NbNi4Ga (space group C2/m), -1% biaxial strain in the (010) plane | SevenNet-0 (machine-learned potential) | volume 12.4 Å³ per atom
Sc2HfN3 (space group #139) | SevenNet-l3i5 (machine-learned potential) | volume 11.5 Å³ per atom
ZrHgS2 (space group #166) | GGA-PBEsol | volume 23.5 Å³ per atom
BaCaAs2 (space group #187), uniaxial strain ε = -2% along [1-100] | GGA-PBEsol | volume 30.2 Å³ per atom
CuAlS2 (space group R-3m) | r²SCAN | volume 18.5 Å³ per atom [experiment: CuAlS2 (I-42d): volume 18.57 Å³/atom (diffraction)]
brookite TiO2 (space group Pbca) | GFN1-xTB (tight binding) | volume 9.6 Å³ per atom [experiment: volume 10.72 Å³/atom (diffraction)]
CaFeMnGe2 (space group #119) | r²SCAN | volume 18.0 Å³ per atom
SnNb2O6 (space group C2/c) | DFT-LDA | volume 12.5 Å³ per atom [experiment: volume 12.87 Å³/atom (diffraction)]
Mg3ZnO4 (space group Pm-3m), -1.5% uniaxial strain along [111] | rigid-ion Morse (force field) | volume 9.3 Å³ per atom
SrCa2O3 (space group #164), under 2 GPa | r²SCAN | volume 14.7 Å³ per atom
SrPt3Ga2 (space group #191) | TM | volume 18.1 Å³ per atom
Nb3WNi2Al6 (space group #160) | r²SCAN | volume 14.5 Å³ per atom
Rb3BiSe4 (space group #217) | r²SCAN | volume 36.6 Å³ per atom
PdNi2Ga (space group #123) | MACE-MPA-0 (machine-learned potential) | volume 12.7 Å³ per atom
Sn7Ge6Pb3 (space group #6) | DFT-LDA | volume 29.4 Å³ per atom
MgIn2GeN4 (space group #121) | HSE | volume 13.5 Å³ per atom
double perovskite NaLa2TaO6, under biaxial strain of -1.6% in the (010) plane | SG4 | volume 13.5 Å³ per atom
antiperovskite Sr3SnO | optPBE-vdW | volume 27.7 Å³ per atom
GaAl3N4 (space group #166), under biaxial strain of -2% in the (0001) plane | r²SCAN | volume 8.2 Å³ per atom
Rb2AgAuTe2 (space group #187) | HSE | volume 34.6 Å³ per atom
NiIn2 (space group #140) | DFT-LDA | volume 17.5 Å³ per atom
chalcopyrite silver thioaluminate | mBEEF | volume 21.4 Å³ per atom [experiment: volume 20.80 Å³/atom (diffraction)]
TeO2 (tellurium(IV) oxide) (space group #43), under 5 GPa | GGA-PBEsol (remark: doubtful: it relaxed to a cell whose proportions differ from the given one's by over 8%) | volume 13.8 Å³ per atom [experiment: TeO2 (P41212) at ambient pressure: volume 14.70 Å³/atom (diffraction)]
Pt3Rh (space group Cmmm) | r²SCAN | volume 14.9 Å³ per atom
Ta3Nb5Pt2 (space group #38) | GGA-PBEsol | volume 17.0 Å³ per atom
ZrWSe2Te2 (space group #10) | r2SCAN+rVV10 | volume 25.2 Å³ per atom
CdHg3S4 (space group #215) | Stillinger-Weber (force field) | volume 25.1 Å³ per atom
CdZn3S2Se2 (space group Amm2) | PET-OMat-S (machine-learned potential) | volume 23.3 Å³ per atom
KAlC2O6 (space group #148) | vdW-DF2 | volume 11.8 Å³ per atom
SrMgAu2Al2 (space group #164) | optPBE-vdW | volume 22.1 Å³ per atom
D022 vanadium trialuminide (space group #139) | r²SCAN | volume 14.4 Å³ per atom
Cr3Si-type Nb3Pt | DFT-LDA | volume 16.5 Å³ per atom [experiment: volume 17.13 Å³/atom (diffraction)]